First-principles data

Compound  Space group  Theory  Remark  Cell volume per atom [Å3/atom]  lab value
Al1 Mo1 Ni1 Ta1  F4̄3m, no. 216  EAM (force field)  -  15.7  -
Ag3 Cu1 Hg2 Sn2 Te8  C2, no. 5  PET-MAD-S 1.6 (machine-learned potential)  -  33.1  -
Ag2 Au3 Pt2  C2/m, no. 12  PBEsol  -  16.3  -
Hg3 Pb1 Se4  I4̄2m, no. 121  PBEsol  doubtful  31.3  -
Ga3 In2 Sb5  I4̄m2, no. 119  PET-MAD-S 1.6 (machine-learned potential)  -  31.3  -
fcc neptunium dihydride  -  PBEsol  not the ground state  11.3  -
In1 La1 Se1 Te2 Zn1  Pm, no. 6  HSE06  -  34.8  -
dicesium cerium hexachloride  P3̄m1, no. 164  HSE06  -  34.6  volume = 32.48 Å³/atom (diffraction)
Al1 Cu5 Ni6  Immm, no. 71  MACE-MPA-0 (machine-learned potential)  -  11.5  -
Ir3 Ni1  Pmmm, no. 47  PET-OMat-S (machine-learned potential)  -  13.7  -
As1 Co4 Mg2 P3  Amm2, no. 38  MACE-MPA-0 (machine-learned potential)  -  13.3  -
Sn4 Ti6 Y1  R3̄m, no. 166  r2SCAN  -  19.9  -
As1 Ba3 Br2 Cl1  P4/mmm, no. 123  r2SCAN  -  40.4  -
Ir1 Mg1 Ni1 Sc1  F4̄3m, no. 216  PET-OMat-S (machine-learned potential)  -  15.5  -
Cd1 Hg1 Te4 Zn2  Cm, no. 8  PET-OMat-S (machine-learned potential)  -  33.0  -
Cs1 F5 Pb2  I4/mmm, no. 139  SevenNet-l3i5 (machine-learned potential)  -  21.2  -
Be1 Cs2 O2  C2/m, no. 12  r2SCAN  -  23.1  -
Al1 Ca2 Sc2 Se6  C2/m, no. 12  LDA  -  22.7  -
Cu1 Sc3  Pnma, no. 62  PBEsol  -  20.1  -
PdSeS  P3m1  rev-vdW-DF2  -  18.4  -
Al2 K1 Nb1 O6  C2/c, no. 15  PBEsol  -  14.4  -
Pt5 Ti1  P2/m, no. 10  r2SCAN  -  15.2  -
HfTiTa2Ge2  I4mm  PBEsol  -  17.3  -
Co2 Ge4 Ti2 Zr1  C2/m, no. 12  PBEsol  -  14.8  -